Computed values

| compound | symmetry | case | theory | result | experiment |
|---|---|---|---|---|---|
| Cu2SrO2 | I4_1/amd, tetragonal | point defect Ti_Sr, 1 of 6 replaced | r2SCAN+D3(BJ) | computed widest DOS gap near the Fermi level EF 0.289 eV; computed HOMO-LUMO energy gap ΔEHL 0.272 eV | Cu2SrO2 (I41/amd): optical gap = 3.34 eV (at an unstated temperature, by spectroscopic ellipsometry, on a polycrystal) |
| CuPN2 | I-42d | Mo substituting for P, 6.25% Mo | SOGGA11-X | computed widest DOS gap near the Fermi level EF 3.836 eV; computed HOMO-LUMO energy gap ΔEHL 3.836 eV; total spin magnetic moment of the cell 1 μB | - |